{"formula": "tetragonal NaLiU₂S₅", "sg": "I4/m, no. 87", "xc": "HSE", "calculated energy band gap [eV]": 1.84}
{"formula": "MnAm6Ge2S14", "sg": "P3", "xc": "r²SCAN", "calculated energy band gap [eV]": 0.00}
{"formula": "Th2(CN2)N2", "sg": "I4/mmm", "xc": "HSE", "calculated energy band gap [eV]": 2.16}
{"formula": "monoclinic C₂₂H₁₆O₂", "sg": "Pc, no. 7", "xc": "HSE", "calculated energy band gap [eV]": 2.97}
{"formula": "HfTaIr6", "sg": "P4/mmm", "xc": "r²SCAN", "calculated energy band gap [eV]": 0.00}
{"formula": "tetragonal VN", "sg": "I4₁md, no. 109", "xc": "HSE", "calculated energy band gap [eV]": 0.39, "experiment": "VN (NaCl type, Fm-3m): band gap 0 eV (a metal, no gap)"}
{"formula": "Ga2AlN3", "sg": "Imm2", "xc": "HSE", "calculated energy band gap [eV]": 3.77, "experiment": "Ga2AlN3 (alloy, P63mc): band gap 4.09 eV (film, photoluminescence peak)"}
{"formula": "trigonal Ca₃Pd₂Zn₂P₄", "sg": "P3̄m1, no. 164", "xc": "HSE", "calculated energy band gap [eV]": 0.00}
{"formula": "triclinic Pr₂SiO₄(CO₃)", "sg": "P1̄, no. 2", "xc": "r²SCAN", "remark": "4f levels left out", "calculated energy band gap [eV]": 5.08}
{"formula": "trigonal BaCa₂P₂", "sg": "P3̄m1, no. 164", "xc": "HSE", "calculated energy band gap [eV]": 2.16}
{"formula": "Y6MnBr10", "sg": "P-1", "xc": "HSE", "calculated energy band gap [eV]": 0.53}
{"formula": "cubic SrPaF₆", "sg": "Fm3̄m, no. 225", "xc": "HSE", "calculated energy band gap [eV]": 3.30}